When C<sub>3</sub>H<sub>5</sub>NS<sub>2</sub> (P-1) (at 6 GPa) is calculated with HSE06+BSE, the E<sub>b</sub>^exc of the direct-exciton ground state is 0.783 eV.
When CrPt12Zn3 (P4/mmm) (-1% biaxial strain in the (001) plane) is calculated with r2SCAN, the cell length a is 3.856 Å, the c-axis length is 15.76 Å, the volumetric mass density is 18.35 g/cm³, the average distance from each atom to its closest neighbor is 2.727 Å, the minimum distance from Zn to its nearest neighbors is 2.727 Å and the d<sub>max</sub> from Zn to its first coordination shell is 2.788 Å.
When Au<sub>3</sub>Pd<sub>3</sub>V<sub>2</sub> (Fmmm) is calculated with OFR2, the average DOS within approximately ±0.2 eV of the Fermi level is 0.937 states/eV per atom, the near-E<sub>F</sub> spin polarization is 91.49 % and the maximum local spin moment is 2.230 μB.
When Mn<sub>2</sub>GdSi<sub>2</sub> (I4/mmm) (+1.6% biaxial strain in the (001) plane) is calculated with r2SCAN, the atomic volume is 16.4 Å³ per atom.
We ran PBEsol on Zr<sub>2</sub>Pt<sub>2</sub>O (P4/mmm) and found that its elastic constant C<sub>33</sub> is 323.8 GPa, its elastic constant C<sub>44</sub> is 57.60 GPa, its Poisson's ratio from the Hill-averaged bulk and shear moduli is 0.369, its speed of sound (longitudinal, polycrystalline) is 4.689 km s⁻¹, its polycrystalline shear wave velocity is 2.137 km s⁻¹ and its elastic Debye temperature θ<sub>D</sub> is 287.2 K.
When Zr10PdPt (C2/m) is calculated with r2SCAN, the E<sub>form</sub> is -0.26 eV/atom.
We ran r2SCAN+D3(BJ) on SSb2SeTe (C2/m, monoclinic) and found that its atomic volume is 28.1 Å³ per atom.
When InAu<sub>2</sub>Ni<sub>2</sub>Pd (P3m1) is calculated with r2SCAN (remark: doubtful: this method may have relaxed the cell to another structure than the given one), the E<sub>form</sub> is -0.05 eV/atom.
We ran r2SCAN on CuAuK<sub>2</sub>Se<sub>2</sub> (C2/m) and found that its calculated lowest direct bandgap is 1.708 eV.
When Al<sub>5</sub>NiCo (R3m) is calculated with PET-OMat-S (machine-learned potential), the elastic constant C<sub>44</sub> is 48.17 GPa, the Poisson's ratio from the Hill-averaged bulk and shear moduli is 0.308, the speed of sound (longitudinal, polycrystalline) is 6.390 km s⁻¹, the polycrystalline shear wave velocity is 3.364 km s⁻¹ and the elastic Debye temperature θ<sub>D</sub> is 463.4 K.
When SC16 GaAs (Pa-3) is calculated with GAM, the atomic volume is 23.3 Å³ per atom. When GaAs (F-43m) is measured, the volume is 22.59 Å³/atom (diffraction).
When Au<sub>2</sub>KP (I-42d) is calculated with LDA, the calculated lowest direct bandgap is 0.829 eV.
We ran PET-OMat-S (machine-learned potential) on CaN<sub>6</sub> (P2<sub>1</sub>/m) and found that its E<sub>form</sub> is -0.23 eV/atom. In experiments on CaN6 (Fddd), the formation enthalpy is 3.5 kcal/mol (298 K).
When MnIr<sub>5</sub>Hf<sub>2</sub> (Amm2) is calculated with PET-OMat-S (machine-learned potential), the G<sub>VRH</sub> is 106.6 GPa, the Young's modulus (Voigt–Reuss–Hill average) is 275.7 GPa, the Poisson's ratio from the Hill-averaged bulk and shear moduli is 0.293, the speed of sound (longitudinal, polycrystalline) is 4.462 km s⁻¹, the polycrystalline shear wave velocity is 2.416 km s⁻¹ and the elastic Debye temperature θ<sub>D</sub> is 321.3 K.
We ran PET-OMat-S (machine-learned potential) on MoW<sub>4</sub>Ta<sub>2</sub> (R-3m) (+1.2% uniaxial strain along [0001]) and found that its E<sub>strain</sub> is 1.794 meV atom⁻¹ and its applied uniaxial stress (σ > 0 for tension) is 2.842 GPa.
We ran HSE06 on SnPbLi<sub>2</sub>S<sub>2</sub>Se<sub>2</sub> (P-42m) (P2 order with 67% unlike pairs) and found that its calculated energy gap is 2.38 eV.